First-principles data

Compound; Space group; System; Method; Remark; Result; experiment
ZnHgI4; P-4m2; -; PBE+D3(BJ); -; bulk modulus K 15 GPa; -
Ga7AlP8; P3m1; biaxially strained by -2% in the (0001) plane; DFT-PBEsol; -; calculated energy gap 1.14 eV; -
PbSnCdTe3; I4mm; -; PET-OMAD-S (machine-learned potential); without LO-TO splitting; maximum zone-center phonon frequency (no LO-TO splitting) 121 cm^-1; -
LiC; Immm; -; DFT (LDA); -; hole effective mass (harmonic mean over directions) 1.794 m_e; -
Ga2Al2SbAs3; Fmm2; +5.4% shear, axes [001] and [010]; DFT-PBEsol; -; "average distance from each atom to its closest neighbor 2.473 Å; shortest Al nearest-neighbour distance 2.455 Å; maximum distance from Al to its first-shell neighbors 2.625 Å"; -
B2 CoAl; Pm-3m; biaxially strained by -1% in the (001) plane; DFT-PBE; -; lowest zone-center optical phonon frequency (negative if imaginary) 333.2 cm^-1; -
α-CsCl; Pm-3m; -; DFT-PBE; -; "density ρ 3.781 g cm⁻³; average distance from each atom to its closest neighbor 3.635 Å; length of lattice vector a 4.197 Å; mean Cl-site bond distance (CN = 8) 3.635 Å"; density = 3.988 g/cm³ (CsCl type), a = 4.12 Å (CsCl structure, 293 K)
CsCu2Cl3; Cmcm; biaxially strained by +4.5% in the (001) plane; PBE0; -; calculated smallest direct gap 4.400 eV; CsCu2Cl3 (Cmcm): optical gap = 4.33 eV (film, 90 K, optical absorption)
NaLaZr2O6; Imm2; biaxially strained by +3.6% in the (001) plane; DFT-PBEsol; -; calculated smallest direct gap 3.673 eV; -
LuTaO4; P-4m2; at 3 GPa; LDA (VWN); -; calculated energy gap 1.93 eV; -
Sr2InTaO6; P4/mmm; -; DFT-PBEsol; -; calculated smallest direct gap 2.317 eV; Sr2InTaO6 (P21/c): band gap = 3.84 eV (powder, diffuse reflectance)
GaAlP2; P-4m2; -; DFT (LDA); -; hole effective mass (harmonic mean over directions) 0.264 m_e; -